Computed values

* rhombohedral Y6CoO12 (R-3), on the lattice of Sc6CoO12: SevenNet-l3i5 (machine-learned potential) lowest optical phonon frequency at Γ (imaginary shown as negative) 104.2 cm-1
* wurtzite AlSb (P63mc), -1.5% biaxial strain in the (0001) plane: DFT-LDA strain energy 5.252 meV/atom, mean biaxial stress (tension positive) -1.978 GPa
* orthorhombic ZrSi4C2Ge3 (Imm2): HSE06 hybrid DFT lowest optical phonon frequency at Γ (imaginary shown as negative) 86.28 cm-1
* PbSi5 (C2/m), +1.2% biaxial strain in the (001) plane: r2SCAN meta-GGA lowest optical phonon frequency at Γ (imaginary shown as negative) 42.08 cm-1
* BaMgSe2 (R3m): DFT-LDA hole effective mass (harmonic mean over directions) 0.301 m_e
* trigonal In4Al2PSb5 (P3m1): GGA-PBEsol bulk modulus 49 GPa
* AlGa3TiO8 (Cm): GGA-PBEsol (remark: without LO-TO splitting) highest optical phonon frequency at Γ 793 cm-1
* trigonal cadmium(II) oxide (P3m1): HSE06 hybrid DFT V/N 16.3 A^3/atom; vs measured: CdO (Fm-3m): volume 12.94 Å³/atom (diffraction)